Compound  Symmetry  System  Theory  Remark  Static dielectric constant ε_0  measured
defect chalcopyrite cadmium thioaluminate  I-4  -  DFT (PBEsol)  -  8.2  -
NaZnSeH  R-3m  +1.5% biaxial strain in the (11-20) plane, other dimensions held  DFT (PBEsol)  -  11.1  -
Li2GaAlSe4  I-42m  -  DFT (PBEsol)  -  8.2  -
C1 O1 Sc1 Y1  P6_3mc  in the YAlCO lattice  r2SCAN meta-GGA  -  15.9  -
Si3CO8  P1  -  r2SCAN meta-GGA  -  3.9  -
As1 Mg1 Sb1  Pna2_1  -  r2SCAN meta-GGA  doubtful  10.5  -
Ca1 O3  Aea2  -  DFT (PBEsol)  -  9.4  -
strontium aluminate  C2  (010) in-plane biaxial strain of +0.75%  DFT (PBEsol)  -  11.9  -
NaBaAlH6  F-43m  -  DFT (PBEsol)  -  12.1  -
Cs1 Ge1 S2 Se1  P1  -  DFT (PBEsol)  -  10.2  -
Cu2ZnSiS4  Pmn21  +1.5% uniaxial strain along [001]  r2SCAN meta-GGA  -  8.9  -
Br1 I2 Li2 Na1  I4/mmm  pressurized to 2 GPa  DFT (PBEsol)  -  10.2  -
Al1 Ga3 In1 P5  Imm2  -  DFT (PBEsol)  doubtful  12.6  -
Li2CaBr4  C2/m  -  DFT (PBEsol)  -  6.1  -
Ba1 N2 O4 Sr1 Ta2  I4mm  -  DFT (PBEsol)  doubtful  48.7  -
Ba1 Cu2 F2 S2 Sr1  P4mm  applied [110]–[001] shear of +1.2%  r2SCAN meta-GGA  -  13.0  -
Au1 Br1 Rb2  R3m  -  DFT (PBEsol)  -  5.9  -
ZnIn2HfO6  R3  -  r2SCAN+D3(BJ)  -  15.9  -
Br1 Cl2 Rb1  P6_3/mmc  -  PBEsol+D4  -  5.5  -
As1 Au1 K1 Rb1  P2_1/m  -  DFT (PBEsol)  doubtful  12.8  -
Rb5LiSOTe  P4mm  -  DFT (PBEsol)  -  8.7  -
Ba2 Ca1 O3 S3 Zn3  R3  under biaxial strain of -4.5% in the (0001) plane, other dimensions fixed  r2SCAN meta-GGA  -  9.8  -
YCd2AsO6  R3  -  r2SCAN meta-GGA  -  19.6  -
Se3 Sr4 Te1  R-3m  -  DFT (PBEsol)  -  11.6  -
zinc blende boron phosphide  F-43m  under uniaxial strain of +2% in the [110] direction, other dimensions fixed  BLYP  -  8.9  unstrained BP (cubic, F-43m): static permittivity 11 (298 K)
Hf1 N2 Zn1  I-42d  (001) in-plane biaxial strain of +2.4%  DFT (PBEsol)  -  12.2  -
Al1 H1 Na1 P1  P6_3mc  pressurized to 5 GPa  DFT (PBEsol)  -  9.2  -
SrPdH4  Immm  +1.5% shear strain between [001] and [100]  r2SCAN meta-GGA  -  11.4  -
Cl6 Li1 Na1 Sr2  R3  -  DFT (PBEsol)  -  7.1  -
tristrontium aluminate  I4/mmm  -  DFT (PBEsol)  -  13.3  -
B8 barium oxide  -  uniaxially strained by -1.2% along [1-100]  r2SCAN meta-GGA  -  23.0  unstrained BaO (Fm-3m): static permittivity 34 (dielectric measurement up to radio frequencies)
hexagonal germanium dioxide  -  uniaxially strained by +0.8% along [1-100]  DFT (PBEsol)  -  6.4  unstrained GeO2 (P42/mnm): static permittivity 14.5 (single crystal, in the basal plane, infrared reflectance)